K5PS (#123) by PBEsol+D3(BJ) (remark: doubtful) → orientationally averaged effective hole mass (harmonic average) 0.691 mₑ
Al2Li2SeTe3 (#5) by DFT-PBEsol → low-frequency dielectric constant 8.3
Cu2GaInTi2 (#187) by PET-OMAD-S (machine-learned potential) → formation enthalpy -0.23 eV atom⁻¹
Cs4CuO2RbSe (#123) by DFT-PBEsol → elastic constant C33 46.30 GPa, elastic constant C44 4.99 GPa, VRH Poisson's ratio 0.341, longitudinal sound speed in the polycrystalline material 2.739 km/s, transverse acoustic velocity vT in polycrystalline form 1.346 km/s, elastic Debye temperature θD 139.0 K
PbSnTe2 (#160), -2.4% uniaxial strain along [1-100] by DFT-HSE06 → volume 34.7 Å³/atom
AlN (#216), +2% biaxial strain in the (001) plane, other dimensions held by TM → energy difference ΔE with respect to the unstrained lattice 11.22 meV atom⁻¹, avg. in-plane stress (+ = tension) 8.504 GPa
CrFe2Pd2 (#139) by DFT-r2SCAN (remark: doubtful) → lowest optical phonon frequency at Γ (imaginary shown as negative) 93.70 cm-1
AgGaTi6 (#187) by HISS → calculated bandgap 0.00 eV
O5Sc2Si (#141) by DFT-PBEsol → n_avg (long-wavelength limit, mean over directions) 1.947, birefringence (ne − no) -0.071; vs experimental value: O5Sc2Si (monoclinic C2/c): refractive index 1.86 (single crystal, greatest principal value)
ordered Sn0.5Si0.5O2 (#82), +4.5% biaxial strain in the (001) plane by DFT-HSE06 → calculated minimum vertical band gap 5.315 eV, energy difference ΔE with respect to the unstrained lattice 6.128 meV atom⁻¹, avg. in-plane stress (+ = tension) 1.406 GPa
AlAsB3P3 (#38) by DFT-HSE06 (remark: without LO-TO splitting) → ω_max(Γ) 728 cm-1
ordered Si0.375Ge0.625 (#38) by DFT-HSE06 → volume 21.8 Å³/atom
Ba3O6Sc2 (#139) by PET-MAD-S 1.6 (machine-learned potential) → bulk elastic modulus 97 GPa
Ag4Cu (Immm) by DFT-r2SCAN → lowest optical phonon frequency at Γ (imaginary shown as negative) 58.79 cm-1
thortveitite-type Ge2In2O7 (#12), +3.6% shear strain between [100] and [010] by MACE-MPA-0 (machine-learned potential) (remark: without LO-TO splitting) → ω_max(Γ) 914 cm-1
AgScTe2 (#160) by rev-vdW-DF2 → volume 28.7 Å³/atom
CoGeTi2 (#216) by DFT-r2SCAN → formation enthalpy -0.31 eV atom⁻¹
S2Si (#14) by r2SCAN+D3(BJ) → volume 22.8 Å³/atom; vs experimental value: S2Si (I-42d): volume 21.34 Å³/atom (diffraction)
Ir5Pt (#65), -1% biaxial strain in the (001) plane by HSE12s → average DOS within approximately ±0.2 eV of the Fermi level 0.785 states/eV per atom, energy difference ΔE with respect to the unstrained lattice 5.976 meV atom⁻¹, avg. in-plane stress (+ = tension) -6.979 GPa
KTe2Tl (#140) by r2SCAN+D3(BJ) → volume 34.4 Å³/atom
LaOsH6 (R-3m) by MACE-MPA-0 (machine-learned potential) (remark: doubtful: it relaxed to a cell whose proportions differ from the given one's by over 8%) → volume 9.1 Å³/atom
Al2CuGa2InO8 (#44) by DFT-HSE06 (remark: doubtful: it includes the strain energy of another functional's geometry) → E_mix (ref. CuInAl4O8 and CuInGa4O8, both F-43m) 4.856 meV atom⁻¹
Co2FeSn (#123) by r2SCAN+rVV10 → net magnetization 1.48 μB/atom; vs experimental value: Co2FeSn (Fm-3m): saturation moment per atom 1.295 μB (film, 5 K, magnetometry)
La3Sn2Zn2 (#71) by MACE-MPA-0 (machine-learned potential) → formation enthalpy -0.64 eV atom⁻¹